DFT results

In2GaP3 in Imm2, +0.8% uniaxial strain along [010] by HSE06@PBE => calculated energy band gap 1.58 eV
AsI3, 2D sheet, under an in-plane biaxial strain of +0.5% by DFT-PBE => calculated energy band gap 2.26 eV
GeSiO4 in Cmmm, +4.5% shear strain between [010] and [100] by DFT-PBEsol => calculated energy band gap 2.72 eV
vacancy-ordered double perovskite Cs2TiCl6 by TPSS => calculated energy band gap 2.47 eV [measured: Cs2TiCl6 (Fm-3m): optical gap 2.54 eV (film, optical absorption onset)]
ordered Si0.5Ge0.5 in Cm, No. 8, +1.5% shear deformation between [010] and [001] by HSE06@PBE => calculated energy band gap 1.01 eV [measured: Si0.5Ge0.5 (alloy, amorphous): optical gap 1.43 eV (film, hydrogenated a-Si,Ge:H, about 50 at.% Ge, magnetron sputtered, Tauc plot)]
SnSiC2 in P-4m2, +1.6% biaxial strain in the (001) plane by GW (G₀W₀@PBE) => calculated energy band gap 1.80 eV
InScAl4N6 in P3m1, No. 156, same cell size and shape as InGaAl4N6 by DFT-PBEsol => calculated energy band gap 1.65 eV
delafossite CuScO2 in R-3m, No. 166 by HSE03+SOC => calculated energy band gap 3.39 eV [measured: optical gap 3.88 eV (3-layer polytype, powder, UV-vis absorption spectra)]